As measured, unstrained ZnO (wurtzite, P63mc) has a band gap of 3.37 eV (bulk). rock-salt ZnO (Fm-3m) (+1% biaxial strain in the (001) plane, other dimensions held) was studied in GW (G0W0 from PBE), where its calculated direct gap Eg,dir equals 3.164 eV. Within PBE0, Ge₃Si₁₁ (R3m) is found to have a calculated direct gap Eg,dir of 2.437 eV. Within HSE06@PBE, W₄SSe₇ (P3m1) is found to have a calculated direct gap Eg,dir of 1.596 eV. When BaSi2 (Pnma) is measured, the smallest direct gap is 1.39 eV (film, 500 nm, 295 K, direct absorption edge from photocurrent spectrum). orthorhombic barium disilicide (Pnma) was studied in DFT-PBE, where its calculated direct gap Eg,dir equals 0.878 eV. Pb₂TeSeO₆ (Pm) was studied in PBE0@PBE, where its calculated direct gap Eg,dir equals 4.308 eV. Al2NP (R3m) (+1.6% uniaxial strain along [1-100]) was studied in DFT-PBE (remark: doubtful: the gap is so narrow that the bands may be crossed or inverted), where its calculated direct gap Eg,dir equals 0.206 eV. When CdZn4S5 (alloy, F-43m) is measured, the band gap is 3.25 eV (film, 190 nm, optical absorption). Within DFT (LDA), CdZn₄S₅ (R3m) (-1% uniaxial deformation along [0001]) is found to have a calculated direct gap Eg,dir of 1.685 eV. YGaAl₂N₄ (P4̄2m) (+1% uniaxial deformation along [001]) was studied in HSE06@PBE, where its calculated direct gap Eg,dir equals 3.783 eV. Within HSE06@PBE, InAl3O6 (R3) (+2.4% biaxial strain in the (0001) plane) is found to have a calculated direct gap Eg,dir of 5.053 eV. Within DFT-PBE, a sheet of VReS4 (on the lattice of MoReS4) is found to have a calculated direct gap Eg,dir of 1.194 eV. Within DFT (LDA), Pb₂ZrSnO₆ (Amm2) is found to have a calculated direct gap Eg,dir of 2.257 eV. HfGe₂SiO₈ (Pmmm) (+1% uniaxial deformation along [001]) was studied in HSE06@PBE, where its calculated direct gap Eg,dir equals 3.445 eV. When unstrained HfO2 (phase not stated) is measured, the smallest direct gap is 5.9 eV. orthorhombic-I hafnia (+1.6% equibiaxial strain in (100), other strain components zero) was studied in HSE06@PBE, where its calculated direct gap Eg,dir equals 5.830 eV. Within GW (G0W0 from PBEsol), lanthanum tantalate (LaTaO₄) (I4̄m2) is found to have a calculated direct gap Eg,dir of 4.551 eV. Within DFT-PBE, PZO (PbZrO₃) (Amm2) (+3% equibiaxial strain in (100), other strain components zero) is found to have a calculated direct gap Eg,dir of 2.908 eV. Within GW (G0W0 from PBE), ScGaAl2N4 (Pm) (+4.5% biaxial strain in the (010) plane) is found to have a calculated direct gap Eg,dir of 4.031 eV. Measurements on MgZnO2 (alloy, P63mc) find a band gap of 4.5 eV (film). MgZnO₂ (Cm) (at 12 GPa) was studied in DFT (LDA), where its calculated direct gap Eg,dir equals 2.037 eV. MgCdF₄ (Cmmm) (+0.5% (001) biaxial strain) was studied in HSE06@PBE, where its calculated direct gap Eg,dir equals 6.500 eV. Within DFT-HSE06, GeS2 (P42/nmc) is found to have a calculated direct gap Eg,dir of 2.422 eV. Within HSE06@PBE, an ultrathin sheet of hafnium disulphide (HfS₂) is found to have a calculated direct gap Eg,dir of 3.181 eV. Within DFT-r2SCAN, Al₆AsSb₅ (Cm) is found to have a calculated direct gap Eg,dir of 1.229 eV. In₂AlP₂As (Cm) (-2% uniaxial deformation along [010]) was studied in DFT-PBE, where its calculated direct gap Eg,dir equals 0.845 eV. Within DFT-PBE, Sr2HfPbO6 (P4/mmm) (remark: doubtful) is found to have a calculated direct gap Eg,dir of 1.163 eV. Measurements on SiO2 (P42/mnm) find an optical gap of 8.75 eV (single crystal, 290 K, optical absorption threshold). orthorhombic tridymite (SiO2) (C2221) was studied in RPBE, where its calculated direct gap Eg,dir equals 5.509 eV. Within HSE06@PBE, ZnHgI₄ (P4̄m2) (-2.4% strain along [100], no Poisson relaxation) is found to have a calculated direct gap Eg,dir of 2.433 eV. Within HSE06@PBE, Li6F5Br (P2/m) (at 6 GPa) is found to have a calculated direct gap Eg,dir of 4.885 eV. Sr₂ZrTiO₆ (Pmm2) (at 8 GPa) was studied in DFT-PBEsol, where its calculated direct gap Eg,dir equals 2.630 eV. Within DFT-HSE06, Pb₄SSeTe₂ (R3m) (+2% (0001) biaxial strain) (remark: doubtful: the step to a band edge, which was taken from another method's bands, may not hold here) is found to have a calculated direct gap Eg,dir of 0.820 eV. Within GW (G0W0 from PBEsol), BeZn₃S₄ (P3m1) (+2% (112̄0) biaxial strain) is found to have a calculated direct gap Eg,dir of 3.506 eV. Within HSEsol, Pb₂MgSeTe₂ (P3̄m1) is found to have a calculated direct gap Eg,dir of 1.158 eV. Within GW (G0W0 from PBE), BaCa₂As₂ (P3̄m1) is found to have a calculated direct gap Eg,dir of 2.314 eV. Within PBE+D3(BJ), LiScS₂ (P3m1) (+2% (0001) biaxial strain) is found to have a calculated direct gap Eg,dir of 1.701 eV.